Calculated properties

Task: estimate the OFR2 result for a neutral Au monovacancy (3-fold site) in Au6Sr2Ge3 [P31m] (supercell size: 33 atoms, reference: pure elements) (remark: doubtful: it includes the strain energy of another functional's geometry).
Answer: formation energy 1.26 eV

Q: What does PET-OMat-S (machine-learned potential) give for Pt2CuIn [I4/mmm]?
A: The formation energy is -0.37 eV per atom.

Q: What does BEEF-vdW give for neutral Mg on the Zn site (next to 2 Se and 2 Te) in Zn3MgSe3Te [Amm2] (32 atoms per supercell)?
A: The computed largest energy gap near the Fermi level is 1.325 eV and the computed ε(lowest unoccupied) − ε(highest occupied) is 1.325 eV.

Q: What does GGA-PBEsol give for a (110)-oriented MoW2Nb surface [F-43m] (film thickness 11.2 Å)?
A: The work function Φ is 4.66 eV.

Q: What does HSE give for a (110)-oriented RhLiNa2H6 surface [Fm-3m] (film thickness 10.2 Å)?
A: The conduction band minimum below the vacuum level is 2.21 eV.

Task: estimate the optB86b-vdW result for substitutional Pb on the Sn site in rock-salt SnSe [Fm-3m] (1 out of 16) (remark: doubtful: it includes the strain energy of another functional's geometry).
Answer: substitutional energy -0.13 eV

Q: What does PET-OMAD-S (machine-learned potential) give for Pb7Se6Te [C2/m]?
A: The bulk modulus B0 is 46 GPa.

Q: What does r²SCAN give for stetindite (CeSiO4)?
A: The formation energy is -3.39 eV per atom.
In experiments on it, the formation enthalpy is -1972 kJ/mol, or -3.406 eV/atom (powder, 298 K, oxide melt solution calorimetry).

Q: What does r²SCAN give for ZnVMg6O8 [P4/mmm]?
A: The maximum local spin moment is 2.365 Bohr magnetons.

Task: estimate the SOGGA result for LaB2C [R-3m].
Answer: formation energy -0.43 eV per atom

Q: What does HSE give for PtSrAs [P-6m2]?
A: The computed VBM–CBM gap is 0.00 eV.
Experiment gives PtSrAs (P63/mmc) a band gap of 0 eV (a metal, no gap).

Q: What does HSE give for substitutional Pd on the Al site in beta-AlNi (1 out of 16)?
A: The electronic density of states near the Fermi level (within about 0.4 eV) is 0.308 states/eV per atom.

Task: estimate the r²SCAN result for Mo substituting for Mn in Mn2Pd6Sn [P-1] (1 in 8).
Answer: electronic density of states near the Fermi level (within about 0.4 eV) 0.472 states/eV per atom, spin polarisation of the electronic states near the Fermi level -0.17 %, net spin magnetization integrated over the cell 3.449 Bohr magnetons and maximum local spin moment 4.090 Bohr magnetons

Q: What does HSE give for NdTiGe [P4/nmm]?
A: The electronic density of states near the Fermi level (within about 0.2 eV) is 1.187 states/eV per atom, the spin polarisation of the electronic states near the Fermi level is 44.85 % and the maximum local spin moment is 3.505 Bohr magnetons.
Experimentally, it has an ordered moment of 2.48 μB (for Nd, at 2 K, by neutron diffraction, on a powder).

Task: estimate the r²SCAN result for substitutional Ge on the Nb site (8-fold site) in Nb2TiMgO8 [C2] (1 out of 4).
Answer: net spin magnetization integrated over the cell 1 Bohr magnetons and maximum local spin moment 0.216 Bohr magnetons

Task: estimate the HSE12s result for the (10-10) surface of Ni6Ge2Si [P-62m] (5.6 Å film).
Answer: work function Φ 4.75 eV

Task: estimate the HSE result for Cu substituting for Cd (site 2 of 6) in Cd8S7Se [Pmm2] (1 in 16) (remark: doubtful: the run may have ended in a false, metastable or unconverged electronic or spin state).
Answer: computed largest energy gap near the Fermi level 1.488 eV and computed ε(lowest unoccupied) − ε(highest occupied) 0.000 eV

Q: What does PET-MAD-S 1.6 (machine-learned potential) give for substitutional Ba on the Ca site (4-fold site) in Ga3Ca5 [Fmmm] (1 out of 20)?
A: The substitutional energy is 0.29 eV.

Task: estimate the HSE12s result for a (110)-oriented CuPdIrTi surface [F-43m] (film thickness 8.5 Å) (remark: doubtful: the cells may differ in a second way, such as a distortion that only some of them made, so their differences needn't come from the stated change).
Answer: work function Φ 4.43 eV

Task: estimate the HSE result for Zn5Mg3S7Se [P3m1].
Answer: computed largest energy gap near the Fermi level 2.925 eV and computed ε(lowest unoccupied) − ε(highest occupied) 2.925 eV

Task: estimate the WC result for V2Mg3O8 [Cmce] (remark: doubtful: it includes the strain energy of another functional's geometry).
Answer: formation energy -2.73 eV per atom

Task: estimate the rVV10 result for a neutral I vacancy (site 2 of 2) in I [P2/c] (32-atom cell).
Answer: computed largest energy gap near the Fermi level 0.210 eV and computed ε(lowest unoccupied) − ε(highest occupied) 0.028 eV
Measurements on undoped I2 (orthorhombic) find a band gap of 1.3 eV (approximate value).

Task: estimate the r²SCAN result for a (001)-oriented Co2Mo surface [Cmcm] (film thickness 4.1 Å) (remark: doubtful).
Answer: work function Φ 4.82 eV

Q: What does GGA-PBEsol give for Ag7AuCu [P312]?
A: The formation energy is 0.01 eV per atom.

Q: What does r²SCAN give for a neutral H interstitial defect in Pd3As [P1] (32-site supercell, μ_Pd at the Pd-rich limit)?
A: The formation energy is 0.18 eV.

Task: estimate the PET-OMat-S (machine-learned potential) result for Al6NiCoPt2 [Pm].
Answer: isotropic aggregate VS 3.096 km/s and Debye temperature (elastic) 416.0 K

Task: estimate the DFT-LDA result for MgHgGePbP4 [I-4].
Answer: largest normal-mode wavenumber at the simulation cell's Brillouin-zone center 370.3 1/cm

Q: What does PET-OMat-S+D3(BJ) (machine-learned potential) give for a neutral Se monovacancy (site 6 of 8) in ZrHf4S2Se8 [P3m1] (supercell size: 45 atoms, reference: pure elements)?
A: The formation energy is 3.39 eV.

Task: estimate the PBEsol+DMFT result for Rb2NbI6 [Fm-3m].
Answer: maximum PM-phase persistent d-shell moment 0.986 Bohr magnetons, largest instantaneous d-electron local moment 1.761 Bohr magnetons and mass enhancement m*/m 2.128

Q: What does HSE give for substitutional Sr on the Hf site (15-fold site) in Hf5Si3 [P-31m] (1 out of 30)?
A: The electronic density of states near the Fermi level (within about 0.4 eV) is 0.368 states/eV per atom.

Q: What does mTASK give for substitutional Cd on the In site (site 1 of 2) in SnIn3Sc12 [P4/mmm] (1 out of 6)?
A: The electronic density of states near the Fermi level (within about 0.4 eV) is 1.330 states/eV per atom.

Task: estimate the TPSS result for a sheet of Ta2WMoO11 [R3m] (2 layers) (remark: doubtful).
Answer: hole effective mass (harmonic mean over directions) 1.590 m_e